First-principles data

r2SCAN+U run on Rb7Ni2F11 [I4/mmm] finished: ρ_calc = 4.22 g/cm^3, ΔE vs. competing phases = 11 meV/atom
PBE run on MoF3 [Pm-3m] finished: magnetization M = 0.00 μB/atom
r2SCAN run on CsPbH3 [Pm-3m] finished: magnetization M = 0.00 μB/atom
r2SCAN+rVV10 run on Bi2O3 [P2_13] finished: enthalpy of formation = -1.26 eV per atom; vs observed: Bi2O3 (P21/c): formation enthalpy -578.2 kJ/mol (298 K)
PBE run on Ca2VN3 [Cmc2_1] finished: magnetization M = 0.00 μB/atom
PBE run on TbB3O6 [P2_1] finished: enthalpy of formation = -2.70 eV per atom
r2SCAN+rVV10 run on Tl3Cu3Ta2S8 [C2] finished: average volume per atom = 23.8 A^3/atom
r2SCAN+rVV10 run on AcBiPo [I4/mmm] finished: average volume per atom = 36.3 A^3/atom
a learned potential, which relaxed it where DFT didn't run on LuFe4B2 [Cmmm] finished: MLIP-relaxed volume = 10.68 A^3/atom, MLIP formation energy of the MLIP-relaxed structure = -0.219 eV per atom, energy above the convex hull after relaxation with a machine-learned potential alone = 107 meV/atom
r2SCAN+U+rVV10 run on Cr2OF5 [C2] finished: average volume per atom = 11.0 A^3/atom
r2SCAN run on LaTh2O4N [R3m] finished: average volume per atom = 15.7 A^3/atom
PBE0 run on Li2GeO3 [Cmc2_1] finished: average volume per atom = 10.6 A^3/atom; vs observed: volume 10.66 Å³/atom (diffraction)